Calculated properties

We ran DFT (r2SCAN) on Ag₂HgGeTe₄ [I4̄] and found that its atomic volume is 32.3 A^3/atom.
When KCr₃S₅ [C2/m] is calculated with DFT (r2SCAN), the atomic volume is 19.2 A^3/atom.
We ran DFT (r2SCAN) on BaIn₆ [I4/mmm] and found that its atomic volume is 29.5 A^3/atom.
When Ba₂BiSb₂ [Immm] is calculated with r2SCAN+rVV10, the atomic volume is 36.6 A^3/atom. In experiments on it, the volume is 36.55 Å³/atom (293 K, diffraction).
When Ba₂Sr(PO₄)₂ [R3̄m] is calculated with DFT (r2SCAN), the atomic volume is 14.2 A^3/atom.
When Ni5SiB [P4/nbm] is calculated with DFT (r2SCAN), the atomic volume is 9.9 A^3/atom.
We ran DFT (r2SCAN) on LaMn₂P₂ [I4/mmm] and found that its atomic volume is 18.5 A^3/atom.
When Mn₂Fe₃Al₄ [I4/mmm] (no spin) is calculated with DFT (r2SCAN), the atomic volume is 11.4 A^3/atom.
When La₄Al₂O₉ [P2₁/c] is calculated with r2SCAN+rVV10, the atomic volume is 15.7 A^3/atom.
When barium nickel tantalate (Ba₃NiTa₂O₉) [P3̄m1] is calculated with DFT (r2SCAN), the atomic volume is 13.6 A^3/atom. When Ba3NiTa2O9 (P-3m1) is measured, the volume is 13.53 Å³/atom (diffraction).
We ran DFT (r2SCAN) on YPd₅Sn [P4/mmm] and found that its atomic volume is 18.0 A^3/atom.
When CaNiPd3O8 [R-3m] is calculated with r2SCAN+U, the atomic volume is 13.4 A^3/atom.
When Si2(CN2)N2 [Aea2] is calculated with DFT (r2SCAN), the atomic volume is 13.2 A^3/atom.
We ran DFT (PBEsol) on α-titanium aluminum carbide 312 and found that its atomic volume is 12.4 A^3/atom.
We ran r2SCAN+rVV10 on Cu2ZnSiTe3S [Cm] and found that its atomic volume is 23.8 A^3/atom.
We ran DFT (r2SCAN) on Ag₂HgSiSe₃S [Cm] and found that its atomic volume is 24.8 A^3/atom.
When CaNb₂O₄ [Pmma] is calculated with DFT (r2SCAN), the atomic volume is 12.5 A^3/atom. Experiment gives CaNb2O4 (Pbcm) a volume of 12.55 Å³/atom (diffraction).
We ran DFT (r2SCAN) on Cu2AlBTe4 [I-4] and found that its atomic volume is 24.4 A^3/atom.
We ran r2SCAN+rVV10 on Cu2AlSe3 [Imm2] and found that its atomic volume is 20.9 A^3/atom.
We ran r2SCAN+rVV10 on GST-427 (Ge₄Sb₂Te₇) [R3̄m] and found that its atomic volume is 28.7 A^3/atom.
We ran DFT (r2SCAN) on zirconium digermanide (ZrGe₂) [Fddd] and found that its atomic volume is 18.1 A^3/atom. In the lab, ZrGe2 (Cmcm) shows a volume of 17.78 Å³/atom (diffraction).
When Ba₈LaCr₇F₄₀ [P1] is calculated with r2SCAN+U, the atomic volume is 14.4 A^3/atom.
When Hf₃Ni₂Si₃ [Cmcm] is calculated with DFT (r2SCAN), the atomic volume is 15.1 A^3/atom. Measurements on it find a volume of 15.35 Å³/atom (diffraction).
We ran r2SCAN+rVV10 on CsAsTe2 [P21/c] and found that its atomic volume is 38.2 A^3/atom.
When Th3Pd12Hg [Im-3m] is calculated with DFT (r2SCAN), the atomic volume is 17.8 A^3/atom.
When SrNi₂V₂O₈ [I4₁cd] is calculated with r2SCAN+U, the atomic volume is 11.9 A^3/atom. Experiment gives SrNi2V2O8 (I41cd) a volume of 11.84 Å³/atom (diffraction).
When Hg₂CdSe₃ [Cc] is calculated with r2SCANh, the atomic volume is 29.1 A^3/atom.
When Cd₂Sn₂SbP₃ [C2] is calculated with DFT (r2SCAN), the atomic volume is 27.6 A^3/atom.
We ran DFT (r2SCAN) on Lu₃AlO₆ [R3̄] and found that its atomic volume is 12.5 A^3/atom.
When BaAlGeH [P3m1] is calculated with DFT (r2SCAN), the atomic volume is 21.5 A^3/atom. When it is measured, the volume is 21.32 Å³/atom (300 K, diffraction).
When Cu2SiTe2Se [Cmc21] is calculated with r2SCANh, the atomic volume is 24.1 A^3/atom.
We ran DFT (r2SCAN) on Al₄GeO₈ [C2/m] and found that its atomic volume is 9.9 A^3/atom.